Calculated properties

LaGa6 (Pm-3m) | DFT-PBEsol | volume 28.1 A^3/atom
B2 TiRu (Pm-3m, cubic), -0.8% biaxial strain in the (110) plane | SevenNet-l3i5 (machine-learned potential) | volume 14.6 A^3/atom [experiment: unstrained TiRu (Pm-3m): volume 14.42 Å³/atom (diffraction)]
Al2B2N3Sb (P-6m2) | rVV10 | volume 14.6 A^3/atom
PtZnSn2 (P-3m1, trigonal) | DFT (r2SCAN) | volume 21.0 A^3/atom